HSE06 run on CuLi2 (I4/mmm) finished: lowest optical phonon at the zone centre (negative if imaginary) = 211.2 cm⁻¹
PBEsol run on rock-salt zirconium(III) nitride, -0.8% biaxial strain in the (111) plane finished: lowest optical phonon at the zone centre (negative if imaginary) = 506.2 cm⁻¹
r2SCAN run on Ge3SiTa4Ti4 (Amm2), -1.2% biaxial strain in the (100) plane finished: volume = 17 Å³/atom
PBEsol on HSE06 bands + spin-orbit coupling run on wurtzite magnesium selenide, +0.75% uniaxial strain along [11-20] finished: electron mobility at 300 K (mean over directions) = 291.9 cm²/(V s), electron mobility at 300 K (along the stress) = 303.2 cm²/(V s), electron mobility at 300 K (across the stress, on average) = 286.3 cm²/(V s), hole mobility at 300 K (mean over directions) = 19.82 cm²/(V s), hole mobility at 300 K (along the stress) = 11.43 cm²/(V s), hole mobility at 300 K (across the stress, on average) = 24.02 cm²/(V s)
PBEsol run on GaMgPdPt (Pmmm) finished: density of states within about 0.2 eV of the Fermi level = 0.345 states/eV per atom, mean Fermi velocity = 7.434 10⁵ m/s, shear modulus (Hill average) = 55.89 GPa, Young's modulus (Hill average) = 149.5 GPa, Drude plasma energy (mean over directions) = 7.109 eV, resistivity times mean free path, ρλ (mean over directions) = 10.14 10⁻¹⁶ Ω m²
PBEsol run on InLaSrZn3 (P3m1) finished: density of states within about 0.2 eV of the Fermi level = 0.750 states/eV per atom, shear modulus (Hill average) = 24.13 GPa, Young's modulus (Hill average) = 61.44 GPa, elastic constant C11 = 100.1 GPa, elastic constant C12 = 29.88 GPa, elastic constant C13 = 28.06 GPa
BLYP run on Cd3Te4Zn (P-4m2) finished: formation energy = -0.5 eV/atom
r2SCAN run on Cl6LiRb2Tl (Fm-3m), on the lattice of Cs2LiTlCl6 (remark: without LO-TO splitting) finished: highest zone-center phonon = 266 cm-1
PBEsol run on Al5N6Sc (P-4m2) finished: bulk modulus = 190 GPa
r2SCAN+SOC run on O4PdRu (Cmmm) finished: density of states within about 0.4 eV of the Fermi level = 0.561 states/eV per atom
DD-r2SCANH run on CCl4 (I-42m) finished: calculated band gap = 8.7 eV
r2SCAN run on AuO2Rb (Cmcm) finished: volume = 22 Å³/atom [lab value: volume 20.89 Å³/atom (diffraction)]